Calculated properties

| Compound | Space group | Case | observed | Functional | Remark | Average volume per atom [Å³/atom] |
|---|---|---|---|---|---|---|
| hexagonal Co3Cu | P-6m2 | - | - | PBEsol | - | 10.6 |
| coesite (O2Si) | C2/c | (001) in-plane biaxial strain of -1.5% | unstrained O2Si (C2/c): volume = 11.38 Å³/atom (diffraction) | PBEsol | - | 11.3 |
| monoclinic CoNiSi4 | C2/m | [001] axis strained uniaxially by -1.5% | - | PET-MAD-S 1.6 (machine-learned potential) | - | 12.6 |
| monoclinic N2OSiTi | Cc | - | - | r²SCAN | - | 14.1 |
| tetragonal ordered Hf0.5Zr0.25Ti0.25Se2 | I-4 | - | - | SevenNet-l3i5 (machine-learned potential) | - | 23.9 |
| hexagonal ReS8Ti2W | P-6m2 | (0001) in-plane biaxial strain of +1.6% | - | PBE+D3(BJ) | - | 18.2 |
| tetragonal HfO2 | - | (001) in-plane biaxial strain of +1.5% | unstrained HfO2 (P21/c): volume = 11.53 Å³/atom (diffraction) | PBE | - | 11.6 |
| rhombohedral ordered In0.5Al0.5P0.5Sb0.5 | R3m | pressure: 3 GPa | - | PBEsol | - | 26.0 |
| rutile GeO2 | P42/mnm | -1.5% uniaxial strain along [001] | unstrained GeO2 (P42/mnm): volume = 9.21 Å³/atom (diffraction) | PBE | - | 9.6 |
| Cu2S | P43212 | +0.5% uniaxial strain along [110] | unstrained Cu2S (P43212): volume = 15.02 Å³/atom (diffraction) | r2SCAN+D3(BJ)-ATM | - | 14.4 |
| rhombohedral ordered InTe0.5Se0.5 | R3m | - | - | MACE-MPA-0+D3(BJ) (machine-learned potential) | - | 32.6 |
| AuAg2CuIn12 | Pmm2 | at 2 GPa | - | PET-MAD-S 1.6 (machine-learned potential) | - | 23.4 |
| monoclinic ordered YGa1.5Al1.5N4 | Pm | - | - | PBEsol | - | 12.0 |
| alpha-Sn | Fd-3m | - | volume = 34.19 Å³/atom (diffraction) | GFN1-xTB (tight binding) | - | 34.4 |
| hexagonal ordered W0.75Mo0.25S2 | P-6m2 | - | - | PET-OMat-S+D3(BJ) (machine-learned potential) | - | 17.6 |
| tetragonal ordered Cd0.25Hg0.75Br2 | P-42m | (001) in-plane biaxial strain of +1% | - | PET-OMAD-S+D3(BJ) (machine-learned potential) | - | 30.4 |
| orthorhombic AsHV | Cmmm | - | - | PBEsol | not the ground state | 11.9 |
| orthorhombic ordered Hf0.25Ti0.75Si2 | Amm2 | - | - | PBEsol | - | 14.4 |
| trigonal AuInSeTe | P3m1 | pressure: 2 GPa | - | PBEsol+D3(BJ) | - | 27.8 |
| β′-AuZn | - | pressure: 12 GPa | AuZn (Pm-3m) at ambient pressure: volume = 15.58 Å³/atom (diffraction) | PET-OMat-S (machine-learned potential) | - | 14.8 |
| monoclinic ordered CuIn0.5Ga0.5O2 | C2/m | [001] axis strained uniaxially by -1% | - | PBEsol | - | 12.2 |
| CoFe | Cmmm | +0.5% uniaxial strain along [001] | unstrained CoFe (Pm-3m): volume = 11.66 Å³/atom (diffraction) | SCAN | - | 11.2 |
| tetragonal ordered Hf0.5Zr0.5GeO4 | I-4 | (001) in-plane biaxial strain of +2% | - | SevenNet-0 (machine-learned potential) | - | 10.9 |
| monoclinic CuF6Mn3O2 | P2_1/c | - | - | PBE+U | - | 12.1 |
| rutile NbO2 | - | pressure: 6 GPa | NbO2 (I41/a) at ambient pressure: volume = 11.69 Å³/atom (diffraction) | r²SCAN | - | 11.5 |
| trigonal Cd3Se2Te | P3m1 | [0001] axis strained uniaxially by +2.25% | - | PBEsol | - | 30.4 |
| Fe2CoPd | P4/mmm | - | - | PET-OMat-S (machine-learned potential) | - | 12.7 |
| TiMo3Se8 | P-6m2 | - | - | GFN1-xTB (tight binding) | doubtful: it relaxed to a cell whose proportions differ from the given one's by over 8% | 20.1 |
| orthorhombic CaSn | Cmcm | [001] axis strained uniaxially by -1% | - | WC | - | 29.4 |
| trigonal Co7MgO8 | P3m1 | [0001] axis strained uniaxially by +0.75% | - | PBE | not the ground state | 11.9 |
| tetragonal O3W | P4/ncc | (100) in-plane biaxial strain of +3% | unstrained O3W (P4/ncc): volume = 13.74 Å³/atom (diffraction) | PET-OMAD-S (machine-learned potential) | - | 14.4 |
| δ′-NNb | - | (11-20) in-plane biaxial strain of -3% | unstrained NNb (P63/mmc): volume = 10.55 Å³/atom (diffraction) | PET-OMAD-S (machine-learned potential) | - | 10.1 |